Calculations on wurtzite HgTe in P63mc (+1.5% biaxial strain in the (11-20) plane) with PET-MAD-S 1.6+D3(BJ) (machine-learned potential) yield a lowest zone-centre optic mode frequency (negative when imaginary) of 18.83 cm-1. Calculations on GdGa₃O₆ in Cm (cell parameters taken from InGa₃O₆) with GGA-PBE yield a lowest zone-centre optic mode frequency (negative when imaginary) of -39.28 cm-1. With DFT-LDA, we obtain for an ultrathin sheet of TlI a lowest zone-centre optic mode frequency (negative when imaginary) of 19.95 cm-1. Calculations on ordered Sc₀.₅Ga₀.₅N in P3m1 (cell parameters taken from ScAlN₂) with GGA-PBE yield a lowest zone-centre optic mode frequency (negative when imaginary) of 143.7 cm-1. With GGA-PBEsol, we obtain for MgZn₂S₃ in P3m1 a lowest zone-centre optic mode frequency (negative when imaginary) of 30.59 cm-1, a mean clamped-ion dielectric constant of 5.362, a n_avg (long-wavelength limit, mean over directions) of 2.316 and an optical birefringence (extraordinary minus ordinary) of -0.027. Calculations on ordered Rb₀.₅K₀.₅H in P4/mmm with PBE+SOC yield a lowest zone-centre optic mode frequency (negative when imaginary) of 69.49 cm-1. With MACE-MPA-0 (machine-learned potential), we obtain for rhombohedral Ni₃S₂ ((0001) biaxial strain, ε = +1.5%) a lowest zone-centre optic mode frequency (negative when imaginary) of 135.5 cm-1. With RPBE, we obtain for CsICl₂ in R-3m (remark: doubtful: it relaxed to a cell whose proportions differ from the given one's by over 8%) a lowest zone-centre optic mode frequency (negative when imaginary) of 16.95 cm-1, a mean clamped-ion dielectric constant of 2.668, a n_avg (long-wavelength limit, mean over directions) of 1.633 and an optical birefringence (extraordinary minus ordinary) of 0.400. Experimentally, it has a refractive index of 1.611 (at 589 nm, in the basal plane, grain immersion in white light). With SevenNet-l3i5 (machine-learned potential), we obtain for LaScAl₂O₆ in Fm-3m a lowest zone-centre optic mode frequency (negative when imaginary) of -298.7 cm-1. Calculations on HfZrN in Cmmm (-1% axial strain in the [010] direction) with GGA-PBEsol yield a lowest zone-centre optic mode frequency (negative when imaginary) of 31.76 cm-1. Calculations on MgZnSi₂O₆ in R3 with PET-OMAD-S (machine-learned potential) yield a lowest zone-centre optic mode frequency (negative when imaginary) of 150.9 cm-1. With MACE-MPA-0 (machine-learned potential), we obtain for HfMoTiO₆ in Imm2 a lowest zone-centre optic mode frequency (negative when imaginary) of -104.6 cm-1.